{"formula": "gold gallium antimonide (Au4Ga3Sb3)", "sg": "P3m1", "xc": "PBEsol", "lowest optical phonon at the zone centre (negative if imaginary) [cm⁻¹]": 22.80}
{"formula": "C20H16Br2", "sg": "P-1", "case": "+1.5% biaxial strain in the (001) plane", "xc": "rVV10", "remark": "doubtful", "mean electron mass [electron masses]": 1.69}
{"formula": "Gd4SnPTe2", "sg": "Imma", "case": "C2/m order with 62% unlike pairs", "xc": "HSE06", "remark": "doubtful", "density of states within about 0.4 eV of the Fermi level [states/eV per atom]": 0.229}
{"formula": "87R-SiC", "sg": "R3m", "experimental value": "SiC (3C, F-43m): smallest direct gap = 6.0 eV (298 K)", "xc": "PBEsol", "calculated smallest direct gap [eV]": 2.991}
{"formula": "Hf2TaS5Te", "sg": "P3m1", "case": "+1.6% biaxial strain in the (0001) plane, other dimensions held", "xc": "rVV10", "remark": "doubtful", "energy relative to the unstrained cell [meV/atom]": 5.727}
{"formula": "Sn4Si9C", "sg": "Cm", "xc": "PBEsol", "remark": "doubtful: it includes the strain energy of another functional's geometry", "energy of formation [eV per atom]": 0.25}
{"formula": "hafnium cobalt germanide (HfCo4Ge6)", "sg": "I-42m", "case": "+1% uniaxial strain along [110], other dimensions held", "xc": "LDA", "calculated band gap [eV]": 0.00}
{"formula": "ordered Al0.5Ga0.5S", "sg": "Cm", "xc": "SevenNet-l3i5+D3(BJ) (machine-learned potential)", "bulk modulus [GPa]": 41}
{"formula": "magnesium lead chloride (Mg2PbCl6)", "sg": "P-31m", "xc": "r²SCAN", "mean electron mass [electron masses]": 0.89}
{"formula": "FeNi9Cu2", "sg": "P4/mmm", "case": "+2.4% uniaxial strain along [001]", "xc": "EAM (force field)", "volume [Å³ per atom]": 11.2}
{"formula": "Si3NbC2N2", "sg": "R3m", "xc": "AM05", "density of states within about 0.2 eV of the Fermi level [states/eV per atom]": 0.236}
{"formula": "ordered Mg0.5Zn0.5Se", "sg": "Fdd2", "xc": "PET-MAD-S 1.6 (machine-learned potential)", "volume [Å³ per atom]": 24.5}
{"formula": "Ti3Sn intermetallic", "sg": "Pm-3m", "case": "+1.6% biaxial strain in the (001) plane", "experimental value": "unstrained Ti3Sn (P63/mmc): density = 6 g/cm³", "xc": "r²SCAN", "density [g/cm³]": 6.036, "mean distance to the nearest neighbour [Å]": 2.925, "shortest distance from Ti to its first shell of neighbours [Å]": 2.925, "longest distance from Ti to its first shell of neighbours [Å]": 2.985, "strain normal to the (001) plane [%]": -2.491}
{"formula": "TaRu2Ni3Al4 intermetallic", "sg": "P4mm", "xc": "SevenNet-0 (machine-learned potential)", "elastic constant C44 [GPa]": 60.57, "Poisson's ratio (Hill average)": 0.382, "longitudinal speed of sound in a polycrystal [km/s]": 5.578, "transverse speed of sound in a polycrystal [km/s]": 2.437, "elastic Debye temperature [K]": 346.1}
{"formula": "C4H4Cl2HgN2O", "sg": "P21/c", "case": "at 4.5 GPa", "xc": "HSE06+D3", "lattice constant a [Å]": 9.786, "lattice constant b [Å]": 4.017, "lattice constant c [Å]": 16.10, "density [g/cm³]": 3.858, "mean distance to the nearest neighbour [Å]": 1.383, "shortest distance from C to its first shell of neighbours [Å]": 1.074}
{"formula": "Ti3HfCN3", "sg": "P4/mmm", "case": "+4.5% uniaxial strain along [110]", "xc": "PET-OMat-S (machine-learned potential)", "volume [Å³ per atom]": 10.6}
{"formula": "Ge2S3H2", "sg": "R-3", "case": "+1.5% biaxial strain in the (0001) plane", "xc": "HSE06+D3", "volume [Å³ per atom]": 22.1}
{"formula": "ErSH", "sg": "P-6m2", "xc": "r²SCAN", "energy of formation [eV per atom]": -1.83}
{"formula": "NbSi3C4", "sg": "R3m", "xc": "SevenNet-l3i5 (machine-learned potential)", "shear modulus (Hill average) [GPa]": 87.96, "Young's modulus (Hill average) [GPa]": 228.2, "elastic constant C11 [GPa]": 347.9, "elastic constant C12 [GPa]": 117.0, "elastic constant C13 [GPa]": 94.83, "elastic constant C33 [GPa]": 379.9}
{"formula": "Fe3Sn2 intermetallic", "sg": "R-3m", "case": "+1.5% biaxial strain in the (0001) plane", "xc": "MACE-MPA-0 (machine-learned potential)", "volume [Å³ per atom]": 16.6}
{"formula": "MoSi2-type Ti2Pd", "case": "+1% uniaxial strain along [001]", "experimental value": "unstrained Ti2Pd (I4/mmm): volume = 16.00 Å³/atom (diffraction)", "xc": "PET-OMat-S (machine-learned potential)", "volume [Å³ per atom]": 16.2}
{"formula": "Sc3Pt2Ag intermetallic", "sg": "P4/mmm", "xc": "MACE-MPA-0 (machine-learned potential)", "bulk modulus [GPa]": 102}
{"formula": "BeMg2SeTe2", "sg": "Imm2", "xc": "PBEsol", "volume [Å³ per atom]": 26.9}
{"formula": "ZrIrGa5 intermetallic", "sg": "P4/mmm", "case": "+2% biaxial strain in the (001) plane", "xc": "MACE-MPA-0 (machine-learned potential)", "energy relative to the unstrained cell [meV/atom]": 6.652, "mean in-plane stress, positive in tension [GPa]": 2.967}
{"formula": "iron palladium boride (FePdB2)", "sg": "Imma", "case": "spins alternating (010) planes", "xc": "PBEsol", "density of states within about 0.4 eV of the Fermi level [states/eV per atom]": 0.509, "largest spin moment on one atom [μB]": 0.927, "energy relative to the ferromagnetic start [meV per Fe atom]": -4.40}
{"formula": "Zr2CdAl intermetallic", "sg": "P4/mmm", "case": "on the lattice of Zr2ZnAl", "xc": "PBEsol", "bulk modulus [GPa]": 141}
{"formula": "hafnium aluminum oxide (Hf2AlO5)", "sg": "Cmcm", "xc": "MACE-MPA-0 (machine-learned potential)", "volume [Å³ per atom]": 12.6}
{"formula": "V3Pd7 intermetallic", "sg": "C2/m", "case": "spins ferromagnetic", "xc": "LDA (VWN)", "net moment [μB per atom]": 0.34}
{"formula": "magnesium hafnium bismuth oxide (Mg2HfBiO6)", "sg": "R3", "case": "-1.2% biaxial strain in the (0001) plane", "xc": "PET-MAD-S 1.6 (machine-learned potential)", "volume [Å³ per atom]": 11.8}
{"formula": "indium gallium aluminum antimonide (InGaAlSb3)", "sg": "Pm", "xc": "r²SCAN", "calculated band gap [eV]": 0.00}
{"formula": "strontium scandium carbide (Sr4Sc2C)", "sg": "I41/amd", "case": "at 4.5 GPa", "xc": "WC", "density of states within about 0.4 eV of the Fermi level [states/eV per atom]": 1.866}
{"formula": "yttrium indium gallium nitride (Y2InGa2N5)", "sg": "I4mm", "xc": "r²SCAN", "mean electron mass [electron masses]": 0.30}